Calculated properties

When Cr2CuO4 in I4_1/amd is calculated with r²SCAN, the volume is 10 Å³/atom. As measured, it has a volume of 10.13 Å³/atom (295 K, diffraction).

We ran r²SCAN on an isolated Ca impurity in ordered Hf0.25Zr0.75C in Pm-3m and found that its heat of solution of Ca is 2.20 eV, its heat of solution of Ca at saturation is 2.66 eV and its change of volume by one atom of Ca is 5.7 Å³.

We ran r²SCAN on a PdPrSb(10-13) slab in P6_3/mmc and found that its surface energy is 1.0 J/m2.

We ran r²SCAN on AlMnCo2 in P4/mmm and found that its magnetic moment is 0.0 μB/atom. Experimentally, AlMnCo2 (Fm-3m) has a saturation moment per atom of 0.99 μB (polycrystal, 5 K, SQUID magnetometry).

When a neutral N vacancy in Ti2GeN in P6_3/mmc is calculated with r²SCAN, the change of the net moment by a vacancy is 0.00 μB.

When an Al3RuHf2(20-21) slab in P6_3/mmc is calculated with r²SCAN, the surface energy is 2.0 J/m2.

We ran r²SCAN on Rh4Sc3Si4 in Immm and found that its magnetic moment is 0.0 μB/atom.

When the (20-21) surface of CoNiSb2 in P-3m1 is calculated with r²SCAN, the surface energy is 1.0 J/m2.

We ran r²SCAN on La3Zn4Ga4 in Immm and found that its bulk modulus is 72 GPa.

When MgCaS2 in R-3m is calculated with G0W0 with the Bethe-Salpeter equation (from r²SCAN) (remark: estimated for the indirect exciton, with the direct one at 5.27 eV), the theoretical optical gap by G0W0 and the Bethe-Salpeter equation is 4.53 eV.

We ran r²SCAN on ordered Mg0.5Cd0.5SiP2 in I-4 and found that its binding energy of a hydrogen-like donor is 47.6 meV, its orbital radius of a hydrogen-like donor is 13.7 Å and its static permittivity that screens a point charge is 11.0.

We ran r²SCAN on a neutral N vacancy in NbScN2 in Pnma and found that its change of the net moment by a vacancy is 0.00 μB.

When Cs3Bi2I6Br3 in P-3m1 is calculated with r²SCAN+rVV10, the volume is 44 Å³/atom.

When the (110) surface of cubic BaZrO3 in Pm-3m is calculated with r²SCAN+rVV10, the surface energy is 1.6 J/m2.

When an A15 OsMo3(221) slab in Pm-3n is calculated with r²SCAN+rVV10, the surface energy is 3.7 J/m2.

We ran r²SCAN on a GaPdLa(101) slab in Pnma and found that its work function is 2.6 eV.

When Nb3SiC in Cmcm is calculated with r²SCAN, the shear modulus is 124 GPa and the Young's modulus is 316 GPa.

When Fe7Al in P4/mmm (elements: metals) is calculated with r²SCAN, the energy of the cheapest swap of two unlike atoms is -0.11 eV.

When a Be interstitial defect in MgBaO2 in P3_121 is calculated with the study of a defect (r²SCAN, against HSE06's band edges), the defect's formation energy in mid-gap, under the growth that favours it is 0.06 eV and the interstitial's formation energy in mid-gap, from its element is -0.78 eV.

When Sr2Mg(AsO4)2 in P21/c is calculated with r²SCAN, the volume is 14 Å³/atom.

We ran revTPSS on Au5Ba in P6/mmm and found that its formation energy is -0.4 eV/atom.

We ran r²SCAN on a RuNiSc(001) slab in Imma (no spin) and found that its work function is 3.8 eV.

We ran r²SCAN on Cs2SiS3 in C2/m and found that its shear modulus is 7 GPa and its Young's modulus is 19 GPa.

When ScBiO4 in C2/c is calculated with HSE06, the volume is 12 Å³/atom.

When a PdSrSi(100) slab in P2_13 is calculated with r²SCAN, the work function is 3.2 eV.

We ran r²SCAN on a Zn8TiGe3Si4P16(110) slab in I-4 and found that its surface energy is 1.2 J/m2.

When the (201) surface of MnIr2 in Cm is calculated with r²SCAN, the surface energy is 2.5 J/m2.

We ran r²SCAN on MgO2 in Pa-3 and found that its density is 3.31 g/cm³, its energy above competing phases is 121 meV/atom and its cohesive energy is 4.33 eV/atom. When it is measured, the density is 3.3 g/cm³ and the cohesive energy is 303.6 kcal/mol (single crystal, atomization enthalpy at 298.15 K).

We ran r²SCAN on Lu3InO in Pm-3m and found that its bulk modulus is 94 GPa.

When Rb2HfW3O12 in R-3m is calculated with r²SCAN, the volume is 16 Å³/atom.

We ran r²SCAN on the (001) surface of InZr2S4 in P2/m and found that its adsorption energy of H by r2SCAN is 1.07 eV, its adsorption energy of NH2 by r2SCAN is 1.26 eV and its adsorption energy of H less that of NH2 by r2SCAN is -0.18 eV.

When Zn2Ag4La in I4/mmm is calculated with r²SCAN, the bulk modulus is 86 GPa.